Computed values

When HfSnO4 (space group P4/mmm, #123) is calculated with PBEsol, the mean atomic volume is 11 Å^3/atom.
We ran PBEsol+D3(BJ) on ordered Hg0.25Zn0.75Se0.5Te0.5 (space group Pmm2, #25) (+0.5% [100] uniaxial strain) and found that its orientationally averaged effective hole mass (harmonic average) is 0.097 m₀.
We ran PBEsol on LaYAl2O6 (space group R32, #155) (-1% (10-10) biaxial strain) and found that its mean atomic volume is 10 Å^3/atom.
We ran PBE+D3(BJ) on Sb2As2Se3Te3 (space group Pm) and found that its E_form is -0.1 eV atom⁻¹.
We ran PBEsol on VTaO4 (space group Cmmm, #65) (at a pressure of 5 GPa) and found that its theoretical bandgap is 0.0 eV.
We ran MACE-MPA-0+D3(BJ) (machine-learned potential) on ZnS (space group P63mc, #186) (initial structure: P63mc, variant 1) and found that its mean atomic volume is 19 Å^3/atom. In experiments on ZnS (10-layer polytype, P63mc), the volume is 19.76 Å³/atom (diffraction).
When ordered SrHf0.5Ti0.5O3 (space group Pmm2, #25) (+3% (001) biaxial strain) is calculated with r2SCAN, the average in-plane normal stress (+ tensile, − compressive) is 10.14 GPa.
We ran MACE-MPA-0 (machine-learned potential) on CsCl-type FeAl (+2% [001] uniaxial strain) and found that its E_strain is 1.429 meV per atom and its uniaxial stress (tension positive) is 1.791 GPa.
When Pb3Ge5 (space group Pm) (on the lattice of Sn3Ge5) is calculated with PBE, the near-Fermi-level density of states (DOS, window half-width ≈ 0.2 eV) is 0.429 states/eV per atom.
We ran MACE-MPA-0 (machine-learned potential) on SnGe5N8 (space group R-3m) (-1.6% biaxial strain in the (11-20) plane) and found that its E_strain is 7.452 meV per atom and its average in-plane normal stress (+ tensile, − compressive) is -7.048 GPa.
We ran PBEsol on LuAlO3 (space group R-3c, #167) and found that its mean atomic volume is 10 Å^3/atom.
When wurtzite CdTe (space group P63mc, #186) is calculated with LDA, the mean atomic volume is 33 Å^3/atom. In the lab, CdTe (F-43m) shows a volume of 34.01 Å³/atom (diffraction).
When ordered Ba0.5Sr0.5TiO3 (space group P4/mmm, #123) (+1.5% (100) biaxial strain) is calculated with r2SCAN+rVV10, the theoretical bandgap is 2.1 eV. In the lab, Ba0.5Sr0.5TiO3 (alloy, Pm-3m) shows an optical gap of 3.05 eV (film, spin-coated at 5500 rpm on Si, annealed at 850 C, Tauc plot from reflectance).
We ran AM05 on ordered InAs0.5Sb0.5 (space group P3m1, #156) (at a pressure of 1.5 GPa) (remark: without LO-TO splitting) and found that its highest Γ-point phonon frequency is 209 cm^-1.
When ordered AlP0.625As0.375 (space group Pm, #6) is calculated with SevenNet-l3i5 (machine-learned potential), the bulk modulus B0 is 79 GPa.
We ran PET-OMat-S (machine-learned potential) on ZrSiCSn (space group P3m1, #156) (remark: doubtful: the cell's symmetry or starting geometry may have kept it from a lower structure; without LO-TO splitting) and found that its highest Γ-point phonon frequency is 838 cm^-1.